DFT results

We ran AM05 on Mn2AlB2 MAB phase and found that its average DOS within approximately ±0.2 eV of the Fermi level is 0.569 states/eV per atom, its spin polarization P close to the Fermi level is 18.57 % and its maximum local spin moment is 0.353 μ_B. When Mn2AlB2 (Cmmm) is measured, the ordered moment is 0.71 μB (for Mn, 1.6 K, neutron powder diffraction).
We ran PET-OMat-S (machine-learned potential) on WCoNiPdSi8 [R3m] and found that its elastic stiffness coefficient c44 is 64.15 GPa.
When zinc-blende GaN is calculated with DFT-PBE, the one-third of the trace of the high-frequency dielectric tensor is 6.176. Measurements on it find an electronic permittivity of 5.35 (zinc blende, single crystal, 300 K).
We ran DFT (LDA) on Sc3In2AlN6 [C2/m] ((001) biaxial strain, ε = +3%) and found that its calculated bandgap is 1.49 eV.
We ran DFT (LDA) on ordered AlAs0.25P0.75 [P-43m] and found that its Poisson's ratio (Hill) is 0.273, its theoretical Vickers hardness (H_v, empirical model) is 6.933 GPa, its longitudinal sound speed in the polycrystalline material is 7.257 km s⁻¹, its v_t (polycrystal) is 4.055 km s⁻¹ and its Debye temperature from elastic wave velocities is 491.1 K.
We ran HSE06@PBE on CaBaHf2O6 [Amm2] (same cell size and shape as CaPbHf2O6) and found that its calculated smallest valence-to-conduction band gap at the same k-point is 5.610 eV.
When cubic CaRuO3 [Pm-3m] is calculated with DFT-PBEsol (remark: not the ground state), the net magnetization is 0.34 μB per atom.
We ran HSE06@PBE on CdZnSiO4 [Pmc21] (at 4 GPa) and found that its calculated bandgap is 3.18 eV.